Calculated properties

At the hybrid DFT (HSE06) level, B₂Rh₅Sc₂Zn (P4/mbm) shows a DOS near E_F (about ±0.4 eV) of 0.289 states/eV per atom.
At the mBEEF level, a (100)-oriented Bi₂Se₃ surface (P2₁/m) (21.7 Å thick film) (remark: doubtful: it includes the strain energy of another functional's geometry) shows a γ_surf of 0.10 J/m².
At the PBEsol+DMFT level, AlB2-type B₂Ti (P6/mmm) shows a maximum PM-phase persistent d-shell moment of 0.047 μB and a maximum equal-time d-shell moment of 1.551 μB.
According to r²SCAN+SOC, a (001)-oriented Ag₄Au₃Mg₂ surface (C2/m) (8.1 Å thick film) has a γ_surf of 1.18 J/m².
According to DFT (r2SCAN), Ga₃Hf₃Ta₂ (P6₃/mcm) has a unit cell dimension a of 7.878 Å and a lattice constant c of 5.432 Å.
At the hybrid DFT (HSE06) level, Pb_V in O₅TaV (Pnma) (sublattice concentration 1/4) shows a unit cell dimension a of 12.02 Å, a length of lattice vector b of 5.567 Å, a lattice constant c of 7.009 Å, an average distance from the impurity site to the 4 nearest atoms of 2.004 Å and a change in average atomic volume of 2.444 %.
According to MS1, P substituting for Se in a sheet of ZrSn2Se6 (1 in 24) (remark: doubtful: it includes the strain energy of another functional's geometry) has a substitution energy of 2.01 eV.
According to hybrid DFT (HSE06), a (112̄0)-oriented CSnY₂ surface (P6₃/mmc) (5.4 Å thick film) has an E_vac − E_F of 2.73 eV.
According to SevenNet-l3i5 (machine-learned potential), O₂Zr (Pbcn) has a volume of 12.9 Å³ per atom. Experiment gives O2Zr (P21/c) a volume of 11.88 Å³/atom (diffraction).
According to DFT (LDA), the (10-10) surface of La3AgAl3Ge2 (P-62m) (12.6 Å film) has a DOS near E_F (about ±0.2 eV) of 0.451 states/eV per atom.
According to MS-PBEl, V_Na⁰ in H₆LuNaRu (F4̄3m) (36-atom host supercell) has a computed widest gap in the density of states around E_F of 2.860 eV and a computed E_LUMO − E_HOMO of 0.000 eV.
According to hybrid DFT (HSE06), BrK₃O (P4/mbm) has a computed minimum vertical band gap of 2.142 eV.
At the DFT (r2SCAN) level, a neutral P vacancy (site 3 of 3) in Ga5AlP3Sb3 (Pmm2) (24-atom cell) (remark: doubtful) shows a net spin magnetic moment per cell of 0.500 μB and a highest spin magnetic moment among all atomic sites of 0.051 μB.
According to DFT (PBEsol), V_In⁰ (site 3 of 5) in As₄Ga₂In₅P₃ (Cm) (42-atom host supercell) (remark: doubtful: the moment doesn't fit the electron count, so bands are partly filled on this k-mesh) has a net spin magnetic moment per cell of 0.542 μB and a highest spin magnetic moment among all atomic sites of 0.097 μB.
According to OFR2, Sn_Pd in In₃Pd₂ (P3̄m1) (25% Sn doping) has a DOS near E_F (about ±0.4 eV) of 0.432 states/eV per atom.
At the DFT (r2SCAN) level, Te_As (site 1 of 3) in As₃Ga₃In₂Sb₂ (Cm) (sublattice concentration 1/9) (remark: doubtful) shows a substitution energy of 0.30 eV.